## bismuth(III) bromide in C2/m, 2D form, 1-layer slab
GLLB-SC results
harmonic mean of the directional hole effective masses: 2.854 mₑ

## ZrGeSi in F222, (110) surface plane, slab thickness = 6.6 Å
PBE results
DOS within ~0.4 eV of E_F: 0.560 states/eV per atom

## lonsdaleite (C) in P63/mmc, P substituting for C, 1 in 48
PBE+D3 results
remark: doubtful: it includes the strain energy of another functional's geometry
substitution energy: 6.03 eV

## NiNbSi in F-43m, (110) surface plane, slab thickness = 9.8 Å
LDA results
surface energy γ: 2.13 J m-2

## RhCo4 in I4/m, (110) surface, 11.9 Å film
PBEsol results
spin polarization near the Fermi level: -51.51 %
largest on-site spin moment: 1.967 μB

## YSi2TaO8 in I-4
LDA results
enthalpy of formation: -3.31 eV/atom

## MnIn2TiO6 in P-6m2
LDA results
a: 3.317 Å
unit-cell edge length c: 11.93 Å

## ordered AlAs0.75P0.25 in P-43m
PBEsol results
harmonic mean of the directional hole effective masses: 0.258 mₑ
polycrystalline shear modulus in the Voigt-Reuss-Hill approximation: 41.08 GPa
E_Hill: 104.4 GPa
ω_max(Γ) of the simulation cell: 395.1 cm-1
mixing enthalpy with respect to F-43m AlAs and F-43m AlP: 4.760 meV atom⁻¹
Voigt-Reuss-Hill Poisson ratio ν_VRH: 0.271

## BiSbSe2Te in R3m
optB88-vdW results
remark: without LO-TO splitting
top zone-centre optical mode: 172 cm-1
experimental value: highest zone-centre phonon 186.6 cm⁻¹ (5 K, polarised Raman scattering)

## NbSiC2 in R3m, As-for-C substitution (3-fold site), substitution level 1/14
PBE results
a: 3.248 Å
unit-cell edge length c: 16.96 Å
mean dopant–neighbour distance over the 3 closest atoms: 2.355 Å
per-atom volume change ΔV/V_0: 4.114 %

## gallium monophosphide, (110)-oriented film, thickness: approx. 10 Å
r2SCAN results
ionisation energy: 5.59 eV

## CrGeTe2 in Pnnm
PBE results
enthalpy of formation: 0.00 eV/atom

## silicon(IV) selenide in P2_1/c, Cl-for-Se substitution (site 1 of 4), 3.12% Cl substitution
r2SCAN+D3(BJ) results
a: 6.289 Å
unit-cell parameter b: 17.18 Å
unit-cell edge length c: 6.183 Å
mean dopant–neighbour distance over the 2 closest atoms: 2.601 Å
per-atom volume change ΔV/V_0: 0.906 %

## thallium gallium ditelluride in I4/mcm, (101) surface plane, slab thickness = 7.9 Å
LDA results
remark: doubtful: it includes the strain energy of another functional's geometry
surface energy γ: 0.45 J m-2

## InGdN2 in R-3m, (11-20) surface plane, slab thickness = 3.5 Å
PBE results
average nearest-neighbor distance: 2.157 Å
separation of the film's two opposite outermost atomic planes: 1.712 Å
minimum nearest-neighbour distance: 2.141 Å

## Mg2ZnO3, (10-10) film, about 10 Å thick ({211} on the underlying cubic axes), with Ca for the outermost Mg
PBE+D3 results
E_vac − E_CBM: 2.33 eV

## ilmenite-type LiTaO3 in R-3, (11-20) surface, 10.5 Å film
HSE06@PBE results
E_vac − E_CBM: 2.35 eV

## NbNO in I4_1md, (110) surface plane, slab thickness = 8.4 Å
PBEsol results
remark: doubtful: it includes the strain energy of another functional's geometry
surface energy γ: 1.36 J m-2

## Ru3Pt in Pm-3m
PBEsol results
DOS within ~0.2 eV of E_F: 0.987 states/eV per atom
average band velocity magnitude at E_F: 6.135 10⁵ m/s

## AlGa2BN2P2 in Pm
PBEsol results
bulk modulus B: 135 GPa

## NbTi3N4 in Cmmm
GFN1-xTB (tight binding) results
bulk modulus B: 241 GPa

## Pt2SSe3 in Cm, neutral S vacancy, 36-atom cell
PBEsol results
DOS within ~0.4 eV of E_F: 0.283 states/eV per atom

## MgHg2N2 in P-3m1, neutral N vacancy, 35-atom cell
PBE results
DOS within ~0.4 eV of E_F: 0.427 states/eV per atom

## Heusler InNi2Mn, neutral Ni on the Mn site, 32-atom supercell
PBE results
average nearest-neighbor outward relaxation at the defect site: -0.011 Å
largest displacement of a host atom: 0.023 Å